DFT results

We ran r²SCAN on the Mg-Cu-Zn compound MgCu2Zn2 (R-3m, no. 166) and found that its plasma energy ħω_p is 8.47 eV, its rms band velocity at the Fermi level is 13.3 ×10⁵ m/s, its ρ_0λ product is 9.23 ×10⁻¹⁶ Ω m², its lowest plasma frequency ω_p is 7.33 eV, its Drude plasma energy (maximum over directions) is 8.99 eV and its resistivity–mean free path product along the best axis is 8.28 ×10⁻¹⁶ Ω m².
We ran r2SCAN+U on Mn2O(PO4) (P-1, no. 2) and found that its net spin moment is 0.00 μB/atom.
We ran r2SCAN+rVV10 on C14H4N4F6 (P-1, no. 2) and found that its mean atomic volume is 10.5 Å³ per atom. Experiment gives it a volume of 11.05 Å³/atom (100 K, diffraction).
We ran r²SCAN on YPd4Au (F-43m) and found that its g(E_F) is 0.50 per eV per atom.